BiSbSeTe2 (space group Cm), (010) surface, 8.5 Å film
functional: DFT-PBEsol
⟨dNN⟩: 2.760 Å
height difference between the highest and lowest nuclei in the film: 6.546 Å
shortest nearest-neighbor distance: 2.605 Å

rhombohedral AlInO3 (space group R-3c, #167)
functional: MACE-MPA-0 (machine-learned potential)
mean atomic volume: 10.3 Å³/atom

orthorhombic BaO6SrTiZr (space group Pmmm, #47)
functional: DFT-PBEsol
ΔEf: -3.30 eV per atom

trigonal ordered ZrGe0.75Sn0.25 (space group P3m1, #156), substitutional Sb impurity at the Ge site (next to 3 Sn and 3 Zr), with 8.33% antimony and +2.4% equibiaxial strain parallel to (0001) in the ordered crystal's frame
functional: DFT-PBEsol
near-Fermi-level density of states (DOS, window half-width ≈ 0.4 eV): 0.747 states/eV per atom

rock salt rubidium bromide (110) surface, 9.7 Å slab
functional: DFT-PBEsol
electron affinity (EA): 1.69 eV

tetragonal CSi5 (100) surface (space group I-4m2, #119), H-terminated 5.4 Å slab
functional: PBEsol+D3(BJ)
remark: doubtful: it includes the strain energy of another functional's geometry
excess energy per unit surface area vs. the bulk and free H2 molecules: 0.020 J/m^2

tetragonal gold(I) bromide (AuBr) (space group P42/ncm, #138), freestanding sheet, 1-layer-thick film
functional: hybrid DFT (HSE06)
calculated VBM–CBM gap: 2.99 eV

trigonal Hf2O18PbSi6Sr (space group P312, #149)
functional: DFT (r2SCAN)
theoretical density: 4.827 g cm⁻³
⟨dNN⟩: 1.725 Å
unit cell dimension a: 6.625 Å
cell parameter along the c axis: 10.03 Å
average bond length from Pb to its 6 closest atoms: 2.659 Å
average bond length from Sr to its 6 closest atoms: 2.646 Å

trigonal ClPZr (space group P3m1, #156), substitutional O impurity at the Cl site, (0001)-oriented, in-plane biaxial strain of +2.4%, 1 of 9 sites doped
functional: optB88-vdW
remark: doubtful
cell spin magnetic moment: 0.945 μB

rhombohedral tungsten disulfide, freestanding sheet, 1-layer-thick film
functional: rev-vdW-DF2
E_vac − E_VBM: 5.91 eV
experiment: WS2 (R3m): ionisation energy = 5.74 eV (film, 1 layer)

BaCu2As2 (space group I4/mmm), (100) surface, 10.5 Å film
functional: rev-vdW-DF2
near-Fermi-level density of states (DOS, window half-width ≈ 0.2 eV): 0.510 states/eV per atom

orthorhombic Cd2O8SSe (space group Amm2, #38)
functional: DFT-PBE
unit cell dimension a: 7.356 Å
b-axis lattice constant: 5.560 Å
cell parameter along the c axis: 8.530 Å
theoretical density: 4.416 g cm⁻³
⟨dNN⟩: 1.696 Å
average bond length from Cd to its 6 closest atoms: 2.344 Å

PtTe2 (space group P-3m1)
functional: AM05
ΔEf: -0.28 eV per atom
experiment: formation enthalpy = -14 kcal/mol (298 K)

vacancy-ordered double perovskite Rb2TiCl6 (space group Fm-3m), (111) surface, 11.8 Å film
functional: SCAN
E_vac − E_VBM: 7.09 eV

cubic potassium hexabromoosmate, neutral K vacancy, cell size N_atoms = 36
functional: DFT-PBE
near-Fermi-level density of states (DOS, window half-width ≈ 0.4 eV): 0.404 states/eV per atom
spin polarization ratio near the Fermi energy: -68.73 %
cell spin magnetic moment: 9 μB
maximum local spin moment: 1.530 μB

α-tin selenide, freestanding sheet, thickness of 2 layers
functional: rev-vdW-DF2
E_vac − E_VBM: 4.54 eV
experiment: SnSe (orthorhombic (GeS-type, Pnma)): ionisation energy = 4.92 eV ((100) face, XPS secondary cut-off)